Simulation summary

1. MgNi₂IrO₆ [R3, rhombohedral], Co substituting for Ni (Co_Ni) (site 1 of 2), 1 in 8: r2SCAN+rVV10 (remark: doubtful: it includes the strain energy of another functional's geometry) ΔE_sub 0.3 eV
2. RbCuTe₃ [C2/c, monoclinic], Cd substituting for Cu (Cd_Cu), 1 in 6: r2SCAN meta-GGA density of states within about 0.4 eV of the Fermi energy 0.338 states/eV per atom
3. Ba₂CuSi₂O₇ [P-42₁m, tetragonal]: EV93 max. atomic spin moment m_s 0.645 μB
4. Zn₄Ga [C2/m, monoclinic]: r2SCAN meta-GGA average volume per atom 15 Å³/atom
5. CdI2-type cobalt dibromide: HSE12 theoretical bandgap energy 4.2 eV [observed: CoBr2 (P-3m1): band gap 3.0 eV (film, 1 layer, scanning tunnelling spectroscopy)]
6. FeCu₂Al₄ [Fmmm, orthorhombic]: r2SCAN meta-GGA length of lattice vector a 5.700 Å, lattice parameter b 5.752 Å, lattice parameter c 11.69 Å, theoretical density 5.040 g/cc, average nearest-neighbor distance 2.443 Å, mean Al–neighbor distance (11 nearest neighbors) 2.660 Å
7. (11-20)-oriented BaAuGe surface [P-6m2, hexagonal], 4.4 Å film: DFT (PBEsol) density of states within about 0.2 eV of the Fermi energy 1.126 states/eV per atom
8. (110)-oriented Ba₅Ag surface [P4/mmm, tetragonal], 8.8 Å film: r2SCAN meta-GGA workfunction 2.3 eV